CuPt-ordered InGaSb2 in R3m, (11-20) surface, 9.1 Å film by PBE+D3(BJ) (remark: doubtful: it includes the strain energy of another functional's geometry) => surface formation energy 0.55 J/m²
Au2 Ni1 Pd1(110) slab in #123, film 4.1 angstroms in thickness by RPBE (remark: doubtful: it includes the strain energy of another functional's geometry) => surface formation energy 1.25 J/m²
ε-GaSe, 2D slab, 2 monolayers by HSE06@PBE => calculated bandgap energy 2.22 eV [measured: GaSe (trilayer, P-6m2): band gap = 2.3 eV (few layers, film, 3 layers, scanning tunnelling spectroscopy)]
Cr2 Te4 V1 in #12 by PBEsol => total magnetic moment per atom 1.28 μ_B/atom
N8 Ti1 Y7 in #8, distant pair by PBEsol (remark: doubtful) => energy change ΔE on forming the pair from isolated defects 0.060 eV
TiTaSi4 in F222, Sc substituting for Ta, 25% Sc by r2SCAN => average DOS within approximately ±0.4 eV of the Fermi level 0.261 states/eV per atom
Ni1 Pt1 Ru2 in #156 by PET-OMat-S (machine-learned potential) => average volume per atom 13.6 Å³/atom
Nb1 S2 Se1 Te1 W1, 2D slab by r2SCAN (remark: doubtful: it includes the strain energy of another functional's geometry) => mixing energy relative to isostructural NbWS2Se2 and NbWS2Te2 sheets -0.432 meV/atom
C7 Ge1 Si8 in #6, neutral Si vacancy (site 4 of 8), 32-atom supercell, referenced to the pure elements by PET-OMAD-S (machine-learned potential) => formation energy E_f 5.85 eV
Ni2CuSn in Ama2 by MACE-MPA-0 (machine-learned potential) => average volume per atom 13.4 Å³/atom [measured: Ni2CuSn (Fm-3m): volume = 13.05 Å³/atom (diffraction)]
bixbyite In2O3, Ga substituting for In (site 2 of 2), 1/16 substitution by PBEsol => calculated largest energy gap near the Fermi level 1.045 eV, calculated energy gap between occupied and unoccupied states 1.045 eV [measured: undoped In2O3 (Ia-3): band gap = 2.6 eV (298 K, indirect)]
zinc-blende InP(110) slab, film 8.4 angstroms in thickness by HSE06@PBE => calculated bandgap energy 1.93 eV [measured: bulk InP (zincblende, F-43m): band gap = 1.42 eV (0 K)]